First-principles data

GaAs grown at 830 °C (anion share 0.33) with Be at a doping level of 10^18.45 cm⁻³
functional: HSE (33% exact exchange) defect energies in mass action
remark: an upper limit
log10 of the compensating charge density in e/cm³: 12

CoCs2H6Li (P-3m1, #164)
functional: HSE06
calculated band gap: 4.4 eV

Be2CsF5 (P4132, #213)
functional: r2SCAN
atomic volume: 15 A^3/atom
expt.: volume 15.62 Å³/atom (diffraction)

TaW (B2) with W richness of 0.2
functional: Quantum ESPRESSO (PBE, unrelaxed)
proportion of {100} facets: 17.9 %
averaged work function: 4.62 eV

HNa (P63/mmc, #194)
functional: r2SCAN
magnetization M: 0.0 Bohr magnetons per atom

NV⁻ in 3C-SiC with cap Ge+Ge at (0, +0.6, 0)% strain, 2.54% ¹³C and 0.9% ²⁹Si
functional: VASP (HSE06) and PyCCE
number of nuclear spins usable as memories per center: 0.411
spin dephasing time T2*: 2.79 µs
T2: 1.52 ms

defect chalcopyrite CdGa2Se4 (I-4)
functional: HSE06
calculated band gap: 2.3 eV
expt.: band gap 2.43 eV (single crystal, photoelectric measurements)

K2O3Th (C2/m, #12)
functional: HSE06
calculated Eg^dir: 5.28 eV

Nd3CuAl5 (P2/m), no spin
functional: r2SCAN
atomic volume: 23 A^3/atom

Ca2P2S6 (P21/c, #14)
functional: an estimate of Ce³⁺'s light (PBEsol ΔSCF and a learned potential's force constants)
estimated Stokes shift for trivalent cerium: 0.49 eV
estimated FWHM of each of the two Ce³⁺ emission bands at 300 K: 273 meV

Ge:Ga ([Ga] = 10^19.63 cm⁻³) grown at 900 °C
functional: VASP (PBEsol with hybrid band edges)
remark: an upper limit
log10 of the compensating charge density in e/cm³: 12

AlO6ScTe (P312, #149)
functional: LDA
atomic volume: 11 A^3/atom

BrO2SbZn (P4mm, #99)
functional: HSE06
calculated Eg^dir: 3.53 eV

MoTe2: monolayer MoTe2 with 1 N, 1 O and 1 H added, and 1 Mo removed, structure 766a24
functional: our DFT code (PBEsol)
relative energy (starting structure = 0): -2.74 eV

InNbS2 (P-6m2, #187)
functional: PBE
formation energy: -0.9 eV atom⁻¹

VV⁰ in 3C-SiC with side C at (−1, −1, 0)% strain, 2.2% ¹³C and 0.8% ²⁹Si
functional: VASP (PBE) and PyCCE
Fermi contact hyperfine coupling a of ¹³C at C1: 47.5 MHz
number of nuclear spins usable as memories per center: 0.353
spin dephasing time T2*: 2.59 µs